With HSEsol, we obtain for Tl4CdCl6 [Im-3m] an atomic volume of 33.0 Å3/atom.
With r2SCAN meta-GGA, we obtain for Fe2MnSb [Fm-3m] an atomic volume of 14.2 Å3/atom.
With r2SCAN meta-GGA, we obtain for CdFeF5 [C2/c] an atomic volume of 14.1 Å3/atom.
With r2SCAN meta-GGA, we obtain for LuRhB [I4_1md] an atomic volume of 15.4 Å3/atom.
Calculations on LiMoF4 [I4_1md] with r2SCAN+U yield an atomic volume of 12.1 Å3/atom.
With r2SCAN+rVV10, we obtain for MnCuAs [Pnma] an atomic volume of 14.9 Å3/atom.
With DFT (PBE), we obtain for Rb2PtP2 [Cmcm] an atomic volume of 30.0 Å3/atom.
Calculations on TaWB [Cmcm] with DFT (PBE) yield an atomic volume of 13.0 Å3/atom.
Calculations on Ba3H3O [P-31m] with r2SCAN+rVV10 yield an atomic volume of 22.3 Å3/atom.
With r2SCAN meta-GGA, we obtain for KNbWO6 [P4_1] an atomic volume of 15.7 Å3/atom.
With DFT (PBE), we obtain for Sr3(AsO4)2 [R-3m] an atomic volume of 17.9 Å3/atom.
With B3LYP, we obtain for spinel ZnSc2S4 an atomic volume of 21.5 Å3/atom.
With r2SCAN meta-GGA, we obtain for Cr6NiPt [Pm-3] (no spin) an atomic volume of 11.9 Å3/atom.
Calculations on NaVF3 [Pnma] with r2SCAN+rVV10 yield an atomic volume of 11.9 Å3/atom.
With r2SCAN+U+rVV10, we obtain for Li2MoCl6 [R-3] an atomic volume of 21.4 Å3/atom.
Calculations on BaLa2MnSe5 [I4/mcm] with r2SCAN+rVV10 yield an atomic volume of 27.4 Å3/atom.
With r2SCAN meta-GGA, we obtain for Li3Rh4B4 [P-1] an atomic volume of 12.8 Å3/atom.
With r2SCAN meta-GGA, we obtain for AgRuF6 [R-3] an atomic volume of 14.7 Å3/atom.
With r2SCAN meta-GGA, we obtain for LiEuAlO3 [Cc] an atomic volume of 12.9 Å3/atom.
Calculations on Cr2MoO5(OH) [Pmn2_1] with r2SCAN+U yield an atomic volume of 9.7 Å3/atom.
Calculations on Zn2CoSe3·8H2O [P2_1] with r2SCAN+rVV10 yield an atomic volume of 10.8 Å3/atom.
With optB86b-vdW, we obtain for BaBi4Te4Se3 [P-3m1] an atomic volume of 33.2 Å3/atom.
With DFT (PBE), we obtain for ζ-Nb2O5 (no spin) an atomic volume of 12.5 Å3/atom. Experimentally, Nb2O5 (C2/c) has a volume of 11.91 Å³/atom (diffraction).
Calculations on CsInI2 [R-3m] with r2SCAN+rVV10 yield an atomic volume of 48.4 Å3/atom.
Calculations on CeThN3 [R-3m] with r2SCAN meta-GGA yield an atomic volume of 15.8 Å3/atom.
Calculations on RbCoS2 [I-4m2] with r2SCAN meta-GGA yield an atomic volume of 23.1 Å3/atom.
Calculations on LaCoRu2B2 [Cmmm] with r2SCAN meta-GGA yield an atomic volume of 12.9 Å3/atom.
With r2SCAN meta-GGA, we obtain for NbVC2 [R-3m] an atomic volume of 10.1 Å3/atom.
With r2SCAN meta-GGA, we obtain for YPtAs [F-43m] an atomic volume of 21.7 Å3/atom.
Calculations on LiZrRhPb [F-43m] with r2SCAN meta-GGA yield an atomic volume of 18.5 Å3/atom.
With r2SCAN meta-GGA, we obtain for Mn8Co3Pt5 [Pm-3m] an atomic volume of 13.9 Å3/atom.
Calculations on Li2Pt(OH)6 [C2] with r2SCAN+rVV10 yield an atomic volume of 7.4 Å3/atom.